DFT results

Calculations on monoclinic BiMg2Pd3 (space group C2/m) with r2SCAN yield a volume of 17 Å³/atom.
With r2SCAN+rVV10+SOC, we obtain for orthorhombic CoGeNb (space group Pnma) a volume of 14 Å³/atom.
With PET-OMAD-S (machine-learned potential), we obtain for orthorhombic IrNb (space group Pmma) a volume of 16 Å³/atom. As measured, IrNb (P4/mmm) has a volume of 15.68 Å³/atom (diffraction).
Calculations on monoclinic HfMg3N6Zr2 (space group C2/m) with PET-OMat-S (machine-learned potential) yield a volume of 12 Å³/atom.
Calculations on Y2ScGaN4 (space group C2/m) with MACE-MPA-0+D3(BJ) (machine-learned potential) yield a volume of 12 Å³/atom.
With r2SCAN, we obtain for tetragonal Au2BaSbSn (space group I-4m2) a volume of 27 Å³/atom.
Calculations on tetragonal BiGe2HfO8 (space group I-4m2) with r2SCAN yield a volume of 12 Å³/atom.
Calculations on 1T-TiSe2 (space group P-3m1) with LDA yield a volume of 20 Å³/atom. Measurements on it find a volume of 21.60 Å³/atom (diffraction).
With PET-OMat-S (machine-learned potential), we obtain for triclinic Au8InPd2Sn (space group P-1) a volume of 18 Å³/atom.
Calculations on monoclinic GeSbSe (space group C2/m) with MACE-MPA-0+D3(BJ) (machine-learned potential) yield a volume of 27 Å³/atom.
With MEAM (force field), we obtain for monoclinic FeMn4Ni5 (space group C2/m) a volume of 12 Å³/atom.
Calculations on Sb2SSe2 (space group Cm) with r2SCAN+D3(BJ)+SOC yield a volume of 26 Å³/atom.
With PBEsol, we obtain for orthorhombic Cu2GeS2Te (space group Imm2) a volume of 20 Å³/atom.
Calculations on orthorhombic Al5NbPt2 (space group Fmmm) with r2SCAN+rVV10+SOC yield a volume of 15 Å³/atom.
With PET-OMAD-S (machine-learned potential), we obtain for LaRhPdIn2 (space group P4/nmm) a volume of 22 Å³/atom.
Calculations on cubic PdSSn (space group P213) with PBEsol yield a volume of 19 Å³/atom.
With PET-OMat-S (machine-learned potential), we obtain for rhombohedral Al2Ga4PSb5 (space group R3) a volume of 28 Å³/atom.
With vdW-DF2, we obtain for monoclinic MnNi4 (space group C2/m) (remark: doubtful) a volume of 12 Å³/atom.
Calculations on orthorhombic PPdTi (space group Pnma) with PBEsol yield a volume of 14 Å³/atom.
With r2SCAN, we obtain for hexagonal Al3CoLa3Sn2 (space group P-62m) a volume of 24 Å³/atom.
With HSE06, we obtain for CuAg3Zn2Si2S8 (space group P1) a volume of 20 Å³/atom.
Calculations on monoclinic FeNi2Pt2Si2 (space group C2/m) with HSE06 yield a volume of 13 Å³/atom.
Calculations on rhombohedral C2MoTaV (space group R3m) with PBEsol yield a volume of 11 Å³/atom.
Calculations on orthorhombic Al2Pt5Y (space group Fmmm) with PET-OMAD-S (machine-learned potential) yield a volume of 15 Å³/atom.